{"formula": "rhombohedral gallium(III) fluoride", "xc": "RPBE", "a-axis lattice constant [Å]": 5.247, "c-axis lattice parameter [Å]": 13.390, "lab value": "a = 5, c = 12.97 Å (VF3 type)"}
{"formula": "orthorhombic BaHgSe2", "sg": "Pmc2_1", "xc": "DFT-PBEsol", "a-axis lattice constant [Å]": 4.361, "unit-cell parameter b [Å]": 14.741, "c-axis lattice parameter [Å]": 7.536, "lab value": "a = 4.358, b = 14.881, c = 7.59 Å (153 K, diffraction, on the paper's own axes)"}
{"formula": "zinc-blende gallium(III) antimonide", "sg": "F-43m", "xc": "DFT-HSE06", "a-axis lattice constant [Å]": 6.149, "lab value": "a = 6.096 Å (zincblende, 300 K)"}
{"formula": "monoclinic KClO3", "sg": "P21/m", "xc": "B3LYP", "a-axis lattice constant [Å]": 4.684, "unit-cell parameter b [Å]": 5.754, "c-axis lattice parameter [Å]": 7.402, "beta [°]": 110.25, "lab value": "a = 4.657, b = 5.591, c = 7.099 Å (single crystal, single-crystal X-ray diffraction, on the paper's own axes)"}